r²SCAN predicts that ZrW₅N₆ (P-3m1, trigonal) has a volume of 10 Å3/atom.

r²SCAN gives ordered Sn₀.₇₅Si₀.₂₅O₂ (Immm, orthorhombic) a volume of 11 Å3/atom.

LAK gives Sn₃MgO₄ (Amm2, orthorhombic) an electron effective mass m* of 0.32 m0.

GGA-PBEsol gives AcAgOS (P4/nmm) (remark: doubtful) a low-frequency dielectric constant of 22.

HSE gives C40 CrSi₂ (P6₂22, hexagonal) a theoretical VBM–CBM gap of 1.2 eV. As measured, it has a band gap of 0.3 eV (approximate value).

r²SCAN predicts that Cr₂InB₂ (Cmmm, orthorhombic) (uniaxially strained by +3% along [010]) (remark: without LO-TO splitting) has a highest phonon wavenumber at q = 0 (without LO–TO splitting) of 906 cm^-1.

GGA-PBEsol gives B₃N₂Sb (P-4m2, tetragonal) (remark: without LO-TO splitting) a highest phonon wavenumber at q = 0 (without LO–TO splitting) of 1108 cm^-1.

PET-OMAD-S (machine-learned potential) predicts that MgScRh4 (F-43m) has a longitudinal wave velocity of the polycrystalline aggregate of 5.870 km/s, a transverse elastic wave velocity in the polycrystal of 3.108 km/s and a Debye characteristic temperature from elastic data of 413.2 K.

GGA-PBEsol predicts that Cs3RbLi2P2 (Pm) (+1.5% uniaxial strain along [100]) (remark: doubtful) has a ⟨ε_∞⟩ of 6.466 and a polarization-averaged long-wavelength refractive index of 2.543.

HSE gives MgAgInTe₃ (Cm, monoclinic) a theoretical VBM–CBM gap of 1.2 eV.

rev-vdW-DF2 predicts that SnPtS₄ (P-3m1, trigonal) has a directionally averaged hole effective mass (harmonic mean) of 1.210 m0, an arithmetic mean of the Voigt and Reuss shear moduli of 26.72 GPa, a Hill Young's modulus E_H of 66.17 GPa, an elastic stiffness c11 of 157.3 GPa and an elastic stiffness c12 of 45.42 GPa.

GGA-PBEsol gives SrMgZn₂F₈ (Cmmm, orthorhombic) (ε_biax = +2.4% in the (001) plane) a volume of 13 Å3/atom.

HSE06+BSE gives K₂TaNb₅O₁₆ (P1, triclinic) a binding energy E_b of the lowest-energy direct exciton of 0.798 eV and a BSE refractive index at 589 nm of 2.300.

LDA predicts that Cd2HgZnTe4 (P3m1) has a lowest zone-center optical phonon frequency (negative if imaginary) of 19.83 cm^-1.

HSE predicts that Cu3CdZn2S6 (P3m1) has a theoretical VBM–CBM gap of 0.0 eV.

PET-OMat-S (machine-learned potential) predicts that Mg₂LaCu₂ (I4/mmm, tetragonal) has a volume of 21 Å3/atom.

GGA-PBEsol predicts that CaTeO₄ (P2/c, monoclinic) (at the lattice parameters of CaWO₄) has a lowest zone-center optical phonon frequency (negative if imaginary) of 82.28 cm^-1, a ⟨ε_∞⟩ of 3.907 and a polarization-averaged long-wavelength refractive index of 1.976.

HISS predicts that AlBNP (Pmm2, orthorhombic) (uniaxially strained by +1.2% along [001]) has a DOS near E_F (about ±0.2 eV) of 0.140 states/eV per atom.

HSE gives WCrSi₂C₄ (P3m1, trigonal) a volume of 11 Å3/atom.

HSE predicts that MgCd3In2Bi2 (Fmmm) has a DOS near E_F (about ±0.4 eV) of 0.352 states/eV per atom.

r²SCAN predicts that Ba2CuNiO4 (C2/m) has a largest single-site spin moment (m_max) of 0.564 μ_B.

r²SCAN gives Ta3Au (Pm-3n) (on the lattice of Hf3Au) a DOS near E_F (about ±0.2 eV) of 1.374 states/eV per atom.

LDA predicts that BSe (Fmm2) has a theoretical VBM–CBM gap of 1.8 eV.

MS0 gives Heusler MnFe₂Si (uniaxially strained by -1.5% along [001]) a net spin moment of 0.8 μ_B/atom. Experimentally, unstrained MnFe2Si (Fm-3m) has a saturation moment per atom of 0.525 μB (magnetization).

RS-DDH gives InAl₃P₂As₂ (Pmm2, orthorhombic) (at the lattice parameters of GaAl₃P₂As₂) a theoretical VBM–CBM gap of 2.0 eV.

MACE-MPA-0 (machine-learned potential) gives CoPdSn₄ (P4/mmm, tetragonal) a volume of 22 Å3/atom.

r²SCAN predicts that HfTiTaSn (P4mm, tetragonal) has a basal-plane ρλ of 15.38 10⁻¹⁶ Ω m² and a ρ × λ parallel to the c axis of 14.21 10⁻¹⁶ Ω m².

HSE predicts that VTa2N3 (R32) (on the lattice of VW2N3) has a theoretical VBM–CBM gap of 0.0 eV.

r²SCAN gives Pb₃SrNb₂O₉ (P-3m1, trigonal) a volume of 16 Å3/atom.

PET-OMAD-S (machine-learned potential) predicts that In₂AlSb₃ (I-4m2, tetragonal) has an arithmetic mean of the Voigt and Reuss shear moduli of 23.26 GPa, a Hill Young's modulus E_H of 59.70 GPa, an elastic stiffness c11 of 81.52 GPa, an elastic stiffness c12 of 21.10 GPa, an elastic stiffness c13 of 35.85 GPa and an elastic stiffness c33 of 64.28 GPa.

r²SCAN gives Zr₃SSeTe₄ (P3m1, trigonal) a DOS near E_F (about ±0.2 eV) of 0.149 states/eV per atom.

BEEF-vdW gives Al₂CO (R-3m, rhombohedral) an E_f of -1.3 eV per atom.